When La2BiAl3O9 (Cmmm) is calculated with SevenNet-0 (machine-learned potential), the mean atomic volume is 11.0 Å³ per atom.
We ran revPBE on AgInPCl (P3m1, no. 156) (biaxially strained by +1.5% in the (10-10) plane) and found that its mean atomic volume is 29.1 Å³ per atom.
We ran r²SCAN on Hf2CoCu (P4/mmm, no. 123) and found that its mean atomic volume is 16.0 Å³ per atom.
We ran DFT-LDA on InAgO (Cmme, no. 67) and found that its mean atomic volume is 17.1 Å³ per atom.
We ran GGA-PBEsol on CaCr4S8 (R-3m) (no spin) and found that its mean atomic volume is 18.0 Å³ per atom.
When Zr2Nb2WRe (C2/m, no. 12) is calculated with GGA-PBEsol, the mean atomic volume is 18.6 Å³ per atom.
We ran GGA-PBE on HfZrS4 (P-4m2) and found that its mean atomic volume is 20.7 Å³ per atom.
When CoMnO3 (R-3) (+1.6% biaxial strain in the (0001) plane) is calculated with MACE-MPA-0 (machine-learned potential) (remark: not the ground state), the mean atomic volume is 10.6 Å³ per atom.
We ran PET-OMat-S (machine-learned potential) on NaMoO3 (R-3c, no. 167) (biaxially strained by +1% in the (0001) plane) and found that its mean atomic volume is 11.9 Å³ per atom.
We ran GGA-PBEsol on HfOS (P213) (-0.75% biaxial strain in the (001) plane) and found that its mean atomic volume is 14.8 Å³ per atom.
When KMoIn2F6 (Fm-3m, no. 225) is calculated with GGA-PBE, the mean atomic volume is 19.3 Å³ per atom.
When GdAuAs2 (Cmce) is calculated with PBE+U, the mean atomic volume is 21.1 Å³ per atom.
When Cu4PdNiSn2 (Pmm2) (-3% biaxial strain in the (001) plane) is calculated with r²SCAN, the mean atomic volume is 13.8 Å³ per atom.
We ran MACE-MPA-0 (machine-learned potential) on Mg2SnSiO6 (R3, no. 146) and found that its mean atomic volume is 10.4 Å³ per atom.
When ordered Cd0.25Zn0.75O (P-43m, no. 215) is calculated with MACE-MPA-0 (machine-learned potential), the mean atomic volume is 13.4 Å³ per atom.
When chalcopyrite magnesium germanium diarsenide is calculated with MACE-MPA-0 (machine-learned potential), the mean atomic volume is 25.6 Å³ per atom.
We ran GGA-PBEsol on elemental iron (I4/mmm, no. 139) (biaxially strained by -1.2% in the (110) plane) and found that its mean atomic volume is 10.2 Å³ per atom. In the lab, unstrained Fe (Im-3m) shows a volume of 11.76 Å³/atom (298 K, diffraction).
We ran PBE+D3(BJ)-ATM on RbGeBr2I (P4/mmm, no. 123) (at 2 GPa) and found that its mean atomic volume is 32.9 Å³ per atom.
When C15 ZrZn2 is calculated with GGA-PBEsol, the mean atomic volume is 16.1 Å³ per atom. In experiments on it, the volume is 16.86 Å³/atom (diffraction).
When w-BN (P63mc) is calculated with CHGNet 0.3.0+D3(BJ) (machine-learned potential), the mean atomic volume is 5.9 Å³ per atom. In experiments on BN (F-43m), the volume is 5.91 Å³/atom (diffraction).
We ran GGA-PBE on Tl9Sb2AsS9 (P3m1, no. 156) (biaxially strained by +2% in the (11-20) plane) and found that its mean atomic volume is 30.9 Å³ per atom.
When Ni3Cu5 (Cm, no. 8) is calculated with MACE-MPA-0 (machine-learned potential), the mean atomic volume is 11.6 Å³ per atom.
We ran rev-vdW-DF2 on 1T-chromium disulfide (biaxially strained by -0.8% in the (0001) plane) and found that its mean atomic volume is 16.6 Å³ per atom.
We ran GGA-PBEsol on In2AlSb2As (P3m1) and found that its mean atomic volume is 30.6 Å³ per atom.
When KLaTi2O6 (Amm2, no. 38) is calculated with GGA-PBE, the mean atomic volume is 12.3 Å³ per atom.
When Cd2AsCl (P3m1, no. 156) is calculated with PET-OMat-S (machine-learned potential), the mean atomic volume is 31.2 Å³ per atom.
We ran GGA-PBEsol on Zn3In2Si3N8 (Pm, no. 6) (uniaxially strained by -0.5% along [100]) and found that its mean atomic volume is 11.5 Å³ per atom.
When ordered Ti0.6Zr0.4N (R-3m, no. 166) is calculated with MACE-MPA-0 (machine-learned potential), the mean atomic volume is 10.6 Å³ per atom.
When Na5H7Se4O18 (P-1, no. 2) is calculated with PET-OMat-S+D3(BJ) (machine-learned potential), the mean atomic volume is 11.9 Å³ per atom. In the lab, Na5H7Se4O18 (P-1) shows a volume of 11.94 Å³/atom (diffraction).
When MgZnW2O8 (P2, no. 3) is calculated with PET-OMAD-S (machine-learned potential), the mean atomic volume is 11.0 Å³ per atom.
We ran r²SCAN on Ba2PbSnO6 (Fm-3m, no. 225) and found that its mean atomic volume is 15.0 Å³ per atom.
We ran r²SCAN on Y2ScAlN4 (P2/m, no. 10) (at 2 GPa) and found that its mean atomic volume is 12.2 Å³ per atom.